DFT results

formula  symmetry  system  functional  result  experiment
Nb3N2  R-3m  under biaxial strain of +3% in the (0001) plane  PBE  (0001) out-of-plane strain -2.695 %  -
PtCo3SiS2  R-3m  under an applied pressure of 20 GPa  PBEsol  electronic density of states near the Fermi level (within about 0.2 eV) 0.909 states/eV per atom; near-E_F spin polarization 5.21 %; max. atomic spin moment m_s 0.414 μ_B  -
Ge2Sb2S5  -  sheet  PBEsol  electron affinity (EA) 4.94 eV  -
Ga3Al3AsP5  P1  +3% shear strain between [100] and [001]  HSE06@PBE  computed direct band gap 2.109 eV  -
Al2B2N3Sb  Amm2  -  PBE  distance from Sb to its farthest first-shell neighbor 2.928 angstrom  -
monoclinic HfO2  P2_1/c  under biaxial strain of -1% in the (001) plane  PET-OMat-S (machine-learned potential)  strain energy 2.969 meV atom⁻¹; average of the two in-plane principal stresses (tension taken as positive) -4.130 GPa  -
ordered BiSbSe1.5S0.5Te  Pm  +2.25% [100]/[010] shear strain  HSE06@PBE  computed bandgap 0.90 eV  -
hexagonal Ag2O  P-3m1  -  PBEsol+SOC  electronic density of states near the Fermi level (within about 0.2 eV) 0.615 states/eV per atom; mean Fermi velocity ⟨v_F⟩ 3.906 10⁵ m/s  -
SnSSe  -  two-dimensional (2D) nanosheet, in-plane uniaxial ε = +1.5%, ⊥ shortest lattice translation, other dimensions kept constant  vdW-DF2  strain energy 1.629 meV atom⁻¹; 2D uniaxial stress σ (positive in tension) 0.740 N/m  -
CoBr2  -  two-dimensional (2D) nanosheet, under an in-plane biaxial strain of +1.5%  HSE06  magnetic moment 1.00 μB per atom  -
AsB3O6  C2  +3% uniaxial strain along [001]  GW (G0W0 from PBE)  computed direct band gap 7.097 eV  -
SrZrO3  Pnma  under biaxial strain of +0.75% in the (001) plane  PBEsol  average volume per atom 13.8 A^3/atom  unstrained SrZrO3 (Pnma): volume = 13.79 Å³/atom (diffraction)